DFT results

When cubic NaAgO (F-43m) is calculated with DFT-PBEsol, the volume is 14.5 Å³ per atom. As measured, NaAgO (I-4m2) has a volume of 17.37 Å³/atom (diffraction).
When chalcopyrite LiInSe₂ is calculated with DFT-PBE, the volume is 27.0 Å³ per atom.
When BiO2 (P42/mnm) is calculated with DFT-r2SCAN, the volume is 15.4 Å³ per atom. Experiment gives BiO2 (P21/m) a volume of 23.80 Å³/atom (298 K, diffraction).
We ran MACE-MPA-0 (machine-learned potential) on HfO2 (P42/nmc) (-2% biaxial strain in the (001) plane) and found that its volume is 10.9 Å³ per atom. As measured, unstrained HfO2 (P21/c) has a volume of 11.53 Å³/atom (diffraction).
We ran PBE+U on EuBiO2Cl (Cmcm) and found that its volume is 20.7 Å³ per atom.
We ran DFT-PBE on GaN (-1.2% isotropic strain within the (11-20) plane) and found that its volume is 11.6 Å³ per atom. Experiment gives unstrained GaN (P63mc) a volume of 11.52 Å³/atom (diffraction).
When orthorhombic Y₂TaNbO₈ (C222) is calculated with DFT-PBE, the volume is 15.0 Å³ per atom.
We ran PET-OMat-S+D3(BJ) (machine-learned potential) on trigonal Mo₄SSe₄Te₃ (P3m1) (+2% isotropic strain within the (0001) plane) and found that its volume is 21.6 Å³ per atom.
When Ruddlesden-Popper Ba2ZrO4 (I4/mmm) (-1.5% uniaxial strain along [110]) is calculated with PET-OMAD-S+D3(BJ) (machine-learned potential), the volume is 16.2 Å³ per atom. Experimentally, unstrained Ba2ZrO4 (I4/mmm) has a volume of 17.16 Å³/atom (diffraction).
When MnSnBi (Fmmm) (-0.75% biaxial strain in the (010) plane) is calculated with DFT-PBE, the volume is 22.5 Å³ per atom.
We ran SevenNet-l3i5 (machine-learned potential) on alpha-CsSnI3 (Pm-3m) (-1% uniaxial strain along [001]) and found that its volume is 49.4 Å³ per atom. Experimentally, unstrained CsSnI3 (Pnma) has a volume of 43.59 Å³/atom (300 K, diffraction).
We ran PET-OMAD-S (machine-learned potential) on tetragonal Ag₂PbSnTe₄ (I-4) and found that its volume is 35.7 Å³ per atom.
We ran DFT-PBEsol on double perovskite Ba₂ZnWO₆ (-2.4% [110] uniaxial strain) and found that its volume is 13.1 Å³ per atom. Experiment gives unstrained Ba2ZnWO6 (Fm-3m) a volume of 13.37 Å³/atom (diffraction).
When hexagonal LaNbInC (P6₃mc) is calculated with SevenNet-0 (machine-learned potential), the volume is 19.7 Å³ per atom.
We ran DFT-PBE on tetragonal ZnNb₂Se₆ (P4₂/mnm) (at p = 6 GPa) and found that its volume is 22.2 Å³ per atom.
When cubic La₂ScAlO₆ (Fm-3m) is calculated with LAK, the volume is 12.3 Å³ per atom.